Task: estimate the r²SCAN+rVV10, calibrated result for CoSn3F3 in R3m.
Answer: isomer shift of ¹¹⁹Sn 2.60 mm/s

Q: What does DFT-r2SCAN give for AgGa2AsS2 in P-4m2?
A: The bulk modulus is 69 GPa.

Q: What does r²SCAN+U give for WMo3O6 in R3 (temperature: 300) (remark: without scattering by spins)?
A: The lattice thermal conductivity in its best direction at 300 K by the Boltzmann equation in r2SCAN+U is 27.12 W/(m K), the mean lattice thermal conductivity with one isotope of each element at 300 K by the Boltzmann equation in r2SCAN+U is 19.09 W/(m K), the lattice thermal conductivity along a at 300 K by the Boltzmann equation in r2SCAN+U is 14.52 W/(m K), the lattice thermal conductivity along b at 300 K by the Boltzmann equation in r2SCAN+U is 14.52 W/(m K) and the lattice thermal conductivity along c at 300 K by the Boltzmann equation in r2SCAN+U is 27.12 W/(m K).

Task: estimate the DFT-HSE06 result for SrZn2Sb2 in I4/mmm.
Answer: theoretical least direct gap 0.34 eV
When SrZn2Sb2 (P-3m1) is measured, the band gap is 0.27 eV (polycrystal, thermal gap from the Seebeck maximum).